Simulation summary

Crystal	Symmetry	System	Method	Remark	Result	expt.
Sr2RuSnO6	P4/mmm	-	PBE	not the ground state; doubtful	spin polarisation near the Fermi level -30.57 %	-
Mn6AlSi	Pm-3	on the lattice of Mo6AlSi	PBE	-	spin polarisation near the Fermi level -27.63 %; largest spin moment on one atom 3.200 μB	-
Ti2RuFeO6	R3	-	PBE	-	spin polarisation near the Fermi level -99.28 %; largest spin moment on one atom 3.337 μB	-
VSnSe4	-	sheet, -2% uniaxial strain in its plane, at right angles to a shortest lattice vector	WC	doubtful	spin polarisation near the Fermi level 58.88 %; largest spin moment on one atom 1.136 μB	-
YVSe4	P-6m2, hexagonal	lattice fixed to that of BiVSe4	LDA	-	spin polarisation near the Fermi level -9.85 %; largest spin moment on one atom 0.887 μB	-
AgP2VSe6	C2, monoclinic	-	LDA	-	spin polarisation near the Fermi level 99.96 %; largest spin moment on one atom 1.764 μB	-
WVN2	P4/mmm, tetragonal	lattice fixed to that of ZrVN2	PBEsol	doubtful	spin polarisation near the Fermi level 24.37 %; largest spin moment on one atom 1.126 μB	-
MoZrTaS6	-	nanosheet, lattice fixed to that of MoZrTaSe6	WC	doubtful	spin polarisation near the Fermi level 16.28 %	-
PrCu3C2	P6/mmm, hexagonal	-	PBE	-	spin polarisation near the Fermi level 71.13 %; largest spin moment on one atom 2.046 μB	-
GdRu2Ge2	I4/mmm, tetragonal	-	r2SCAN	doubtful	spin polarisation near the Fermi level -4.65 %	-
Ce2BiAlO6	P4/mmm	-	PBEsol	-	spin polarisation near the Fermi level 97.06 %; largest spin moment on one atom 1.092 μB	-
Sr2FeNiO6	P4/mmm	-	rSCAN	doubtful	spin polarisation near the Fermi level 3.60 %	-
LiFe2CuO6	R32, rhombohedral	lattice fixed to that of LiOs2CuO6	PBE	doubtful	spin polarisation near the Fermi level 33.62 %	-
Fe2Co3Ag3	P4mm, tetragonal	-	AM05	doubtful	spin polarisation near the Fermi level -51.43 %	-
PtCrO2	R-3m, rhombohedral	-	PBEsol	not the ground state	spin polarisation near the Fermi level -0.58 %; largest spin moment on one atom 2.765 μB	-
VTe2	-	nanosheet	r2SCAN	-	spin polarisation near the Fermi level 74.53 %	-
TiVO4	Pc, monoclinic	-	r2SCAN	-	spin polarisation near the Fermi level 99.39 %; largest spin moment on one atom 1.012 μB	-
VSe2	-	nanosheet, in-plane strain: +1.6%, biaxial	PBE	not the ground state	spin polarisation near the Fermi level -4.29 %; largest spin moment on one atom 0.780 μB; energy relative to the unstrained cell 2.855 meV/atom; mean in-plane stress, positive in tension 1.035 N/m	-
Ba2TiMoS6	P-3m1, trigonal	-	r2SCAN	doubtful	spin polarisation near the Fermi level 65.99 %; largest spin moment on one atom 0.702 μB	-
FeIr2Ni	P4/mmm, tetragonal	-	PBE	not the ground state; doubtful	spin polarisation near the Fermi level 17.28 %	-
Mg4CePtAg2	R-3m, rhombohedral	uniaxially strained by -1% along [11-20]	PBEsol	-	spin polarisation near the Fermi level 63.14 %; largest spin moment on one atom 0.785 μB; energy relative to the unstrained cell 0.406 meV/atom; uniaxial stress, positive in tension -0.558 GPa	-
FeBr2	-	nanosheet, lattice fixed to that of CuBr2	PBE	-	spin polarisation near the Fermi level -98.75 %; largest spin moment on one atom 3.444 μB	-
CoTi	Pm-3m	-	PBEsol	not the ground state	spin polarisation near the Fermi level 16.32 %; shear modulus (Hill average) 52.61 GPa; Young's modulus (Hill average) 143.6 GPa; elastic constant C11 228.0 GPa; elastic constant C12 150.8 GPa; elastic constant C44 64.73 GPa	shear modulus 54 GPa, Young's modulus 143 GPa, C11 203 GPa (rectangular parallelepiped resonance), C12 129 GPa (rectangular parallelepiped resonance), C44 68 GPa (rectangular parallelepiped resonance)
ordered Hf0.5Ti0.5NbO4	Cmm2, orthorhombic	+1.5% equibiaxial strain in (010)	LAK	doubtful	spin polarisation near the Fermi level 91.99 %	-
ErNbO4	I-4m2	+2% biaxial strain in the (001) plane	PBEsol	-	spin polarisation near the Fermi level -100 %; largest spin moment on one atom 2.854 μB; energy relative to the unstrained cell 9.423 meV/atom; mean in-plane stress, positive in tension 5.178 GPa	-
C15b HfNi5	-	-	LAK	doubtful	spin polarisation near the Fermi level -45.21 %; largest spin moment on one atom 0.872 μB	-
CeAlSn	I41md	-1.6% biaxial strain in the (001) plane	PBEsol	-	spin polarisation near the Fermi level 81.08 %; largest spin moment on one atom 0.751 μB; energy relative to the unstrained cell 4.261 meV/atom; mean in-plane stress, positive in tension -1.802 GPa	-
cubic perovskite BaRuO3	Pm-3m, cubic	+2% [111] uniaxial strain, lateral dimensions fixed	PBE	-	spin polarisation near the Fermi level -2.57 %	-
VAlO3	R-3, rhombohedral	-	optB86b-vdW	-	spin polarisation near the Fermi level 99.77 %; largest spin moment on one atom 1.786 μB	-
Cs2CuF4	I4/mmm, tetragonal	-	PBE	-	spin polarisation near the Fermi level -99.55 %; largest spin moment on one atom 0.712 μB	-
VS2	-	sheet	PW91	-	spin polarisation near the Fermi level 0.91 %	-
BiVO2Se2	P-6m2, hexagonal	-	LDA	-	spin polarisation near the Fermi level -18.05 %; largest spin moment on one atom 0.301 μB	-